Calculated properties

Q: What does r2SCAN+rVV10 give for KTcAs [P4/nmm]?
A: The density is 5.04 g/cm³, the energy above competing phases is 93 meV/atom, the cohesive energy is 3.85 eV/atom and the states at Fermi level is 0.32 per eV per atom.

Task: estimate the r2SCAN+U result for cubic Cs₃CeF₆ [No. 225].
Answer: formation energy -3.48 eV/atom

Q: What does PBE0 give for calcite lutetium borate?
A: The theoretical least direct gap is 8.01 eV, the density is 6.83 g/cm³ and the energy above competing phases is 18 meV/atom.
As measured, LuBO3 (phase not stated) has a density of 6.9 g/cm³.

Task: estimate the PBE result for tetragonal LaMg₄Pt₂ [No. 136].
Answer: formation energy -0.70 eV/atom

Task: estimate the r2SCAN result for hexagonal Ta₂Os₃Ir₃ [No. 194].
Answer: magnetic moment 0.00 μB/atom

Q: What does r2SCAN give for orthorhombic BaSrSn [No. 62]?
A: The magnetic moment is 0.00 μB/atom.

Task: estimate the r2SCAN+rVV10 result for tetragonal Cs₂NaPdCl₆ [No. 139].
Answer: largest atomic moment 0.52 μB, magnetisation 0.00 T and lead of parallel spins over the best other order -5 meV per magnetic atom

Q: What does PBE give for MoNiAs [P-62m]?
A: The bulk modulus is 207 GPa.

Task: estimate the the learned potential PET-OMATPES, at its own relaxed structure and not DFT's result for rhombohedral Eu₂S₃O₁₂ [No. 155].
Answer: volume, as a learned potential alone relaxes it 18.16 Å³ per atom, formation energy, as a learned potential alone relaxes it -2.074 eV per atom and energy above rivals, as a learned potential alone relaxes it 36 meV per atom

Q: What does r2SCAN+rVV10 give for BaHgO2 [P63/mmc]?
A: The volume is 23.4 Å³/atom.
Experiment gives BaHgO2 (P6322) a volume of 20.59 Å³/atom (diffraction).

Task: estimate the r2SCAN+U result for cubic Cs₂InCrCl₆ [No. 225].
Answer: volume 30.2 Å³/atom

Q: What does r2SCAN give for tetragonal Li₂GdGaS₄ [No. 121]?
A: The theoretical band gap is 1.81 eV.